Crystal; Symmetry; System; Functional; Remark; Volume [A^3/atom]; measured
hexagonal titanium diboride; -; -2.25% uniaxial strain parallel to [11-20]; MS1; -; 8.4; unstrained TiB2 (P6/mmm): volume 8.59 Å³/atom (diffraction)
CuIn5; P4/mmm, #123; -; HSE06; -; 23.7; -
Al2GaB6; R-3m, #166; -; r2SCAN; -; 8.8; -
ZrSiC2; P3m1, #156; P = 5 GPa; LDA; -; 12.5; -
zinc metagermanate; Amm2, #38; +2.4% uniaxial strain parallel to [010]; PBEsol; -; 14.4; -
CsTl2I3; P-3m1, #164; -; HSE06; -; 49.4; -
Cd3HgZn2Te6; P3m1, #156; -; PET-OMat-S (machine-learned potential); -; 34.1; -
Ba2InO3Cl; P4/nmm, #129; -; MACE-MPA-0+D3(BJ) (machine-learned potential); -; 19.7; -
Nb6SnIr; Pm-3, #200; -; LDA; -; 17.0; -
Mo5Al; Cmmm, #65; -; HSE06; -; 15.2; -
ordered Ta4AlSi0.5Ge0.5; P422, #89; -; PBEsol; -; 16.4; -
Co2GaGe; Fm-3m, #225; -; HSE06; -; 11.9; -
Ta2Al; P63/mmc; -; LDA; -; 16.4; -
Sn3SiGe4; Cm; -; r2SCAN; -; 27.0; -
Cu3AuF8; C2/m, #12; -; HSE06+D3(BJ); not the ground state; 12.7; -
ordered In0.25Al0.5Ga0.25P0.25Sb0.75; Cm, #8; -; PET-OMat-S (machine-learned potential); -; 29.0; -